{"compound": "Al2Ba3Si2", "space_group": "Immm, No. 71", "system": "under biaxial strain of -1.5% in the (100) plane", "observed": "unstrained Al2Ba3Si2 (Immm): volume 29.86 Å³/atom (diffraction)", "method": "PET-OMAD-S (machine-learned potential)", "mean atomic volume [Å³ per atom]": 29.5}
{"compound": "Zr3S5Te", "system": "isolated sheet", "method": "GGA-PBE", "avg. NN distance r_NN [angstrom]": 2.589, "thickness between the outermost atoms [angstrom]": 3.405, "a-axis lattice constant [angstrom]": 3.720, "lattice parameter b [angstrom]": 19.36, "mean radius of the first coordination shell around the zirconium site [angstrom]": 2.567}
{"compound": "VTe2", "system": "sheet", "method": "DFT-LDA", "maximum spin magnetic moment on a single atom [Bohr magnetons]": 0.220}
{"compound": "Ag2KAsO4", "space_group": "I-42m, No. 121", "observed": "a = 5.903, c = 7.082 Å (293 K, diffraction)", "method": "GGA-PBE", "a-axis lattice constant [angstrom]": 5.991, "lattice parameter c [angstrom]": 7.209, "crystallographic density D_x [g cm⁻³]": 5.054, "avg. NN distance r_NN [angstrom]": 2.051}
{"compound": "Ag2PdSn", "space_group": "Pm", "method": "GGA-PBE", "mean atomic volume [Å³ per atom]": 18.3}
{"compound": "C", "system": "sheet", "method": "rSCAN", "softest optical mode frequency at q = 0 (negative if unstable) [cm^-1]": 898.0}
{"compound": "GaAlPBi", "space_group": "Pm, No. 6", "method": "PET-OMat-S (machine-learned potential)", "configurational energy (Pmm2 ordering taken as zero) [meV/atom]": 20.31}
{"compound": "AuSbZr2O6", "space_group": "P4/mmm", "method": "MACE-MPA-0 (machine-learned potential)", "remark": "without LO-TO splitting", "top zone-centre optical mode [cm^-1]": 703}
{"compound": "Sn3CdSr2O9", "space_group": "P4/mmm, No. 123", "system": "external pressure of 4.5 GPa", "method": "r²SCAN", "calculated minimum direct energy gap [eV]": 2.824}
{"compound": "Re3WO12", "space_group": "Pmm2, No. 25", "system": "uniaxially strained by +1.6% along [100], zero transverse strain", "method": "DFT-LDA", "remark": "doubtful", "DOS within ~0.4 eV of E_F [states/eV per atom]": 0.357}
{"compound": "TiFe2", "space_group": "C2/m", "method": "PET-OMat-S (machine-learned potential)", "remark": "not the ground state", "Debye temperature (elastic) [K]": 423.8}
{"compound": "AgBiSe2", "space_group": "I41/amd", "method": "PET-OMat-S (machine-learned potential)", "total energy with respect to the P4/mmm structure [meV/atom]": -49.28}
{"compound": "PbZrMn2O6", "space_group": "R3, No. 146", "method": "DFT-LDA", "magnetization M [μB/atom]": 0.20}
{"compound": "GaScYN3", "space_group": "I4mm, No. 107", "system": "fixed YScInN3 cell", "method": "MACE-MPA-0 (machine-learned potential)", "softest optical mode frequency at q = 0 (negative if unstable) [cm^-1]": -243.2}
{"compound": "rock-salt CdTe", "observed": "CdTe (F-43m): volume 34.01 Å³/atom (diffraction)", "method": "SevenNet-0 (machine-learned potential)", "mean atomic volume [Å³ per atom]": 29.0}
{"compound": "ordered Sn0.125Ge0.625Si0.25", "space_group": "R3m, No. 160", "system": "external pressure of 4.5 GPa", "method": "PET-OMat-S (machine-learned potential)", "mean atomic volume [Å³ per atom]": 22.9}
{"compound": "Zn2Mg2STe3", "space_group": "Pm, No. 6", "method": "PET-OMAD-S (machine-learned potential)", "bulk modulus B_0 [GPa]": 44}
{"compound": "W2CO", "space_group": "Cc, No. 9", "system": "external pressure of 6 GPa", "method": "r²SCAN", "DOS within ~0.4 eV of E_F [states/eV per atom]": 0.347}
{"compound": "ordered Mg0.5Zn0.5O", "space_group": "P3m1, No. 156", "system": "uniaxial strain ε = -0.8% along [0001]", "method": "GGA-PBE", "average Poisson strain [%]": 0.245}
{"compound": "MnCuO2", "space_group": "P-1, No. 2", "system": "external pressure of 4.5 GPa", "observed": "MnCuO2 (triclinic low-temperature crednerite (C-1 setting), P-1) at ambient pressure: ordered moment 3.03 μB (for Mn, 4 K, neutron powder diffraction)", "method": "mBJ", "maximum spin magnetic moment on a single atom [Bohr magnetons]": 3.540}
{"compound": "ferroelectric LiTaO3", "space_group": "R3c", "system": "-0.5% biaxial strain in the (0001) plane", "method": "PET-MAD-S 1.6 (machine-learned potential)", "energy difference ΔE with respect to the unstrained lattice [meV/atom]": 0.385, "average in-plane stress (tensile positive) [GPa]": -1.175}
{"compound": "Mg2Zn2SeTe3", "space_group": "Pm", "system": "+1% biaxial strain in the (001) plane", "method": "MACE-MPA-0 (machine-learned potential)", "mean atomic volume [Å³ per atom]": 31.0}
{"compound": "2H-Ge", "observed": "Ge (P63/mmc): a = 3.986, c = 6.577 Å (nanostructure, synchrotron X-ray diffraction); Ge (α, Fd-3m): density 5.32 g/cm³", "method": "GGA-PBEsol", "a-axis lattice constant [angstrom]": 3.997, "lattice parameter c [angstrom]": 6.587, "crystallographic density D_x [g cm⁻³]": 5.295, "avg. NN distance r_NN [angstrom]": 2.451}
{"compound": "Ta3SbSe10", "space_group": "Pmm2, No. 25", "method": "GGA-PBEsol", "calculated E_gap [eV]": 0.00}